{"formula": "4H-Ag", "sg": "#194", "xc": "r²SCAN", "bulk modulus [GPa]": 103, "measured": "Ag (Fm-3m): bulk modulus 103.8 GPa (300 K, adiabatic)"}
{"formula": "Rb₂O₂", "sg": "#71", "xc": "DD-r2SCANH with spin-orbit coupling", "excess of the least direct gap over the band gap by DD-r2SCANH [eV]": 0.08}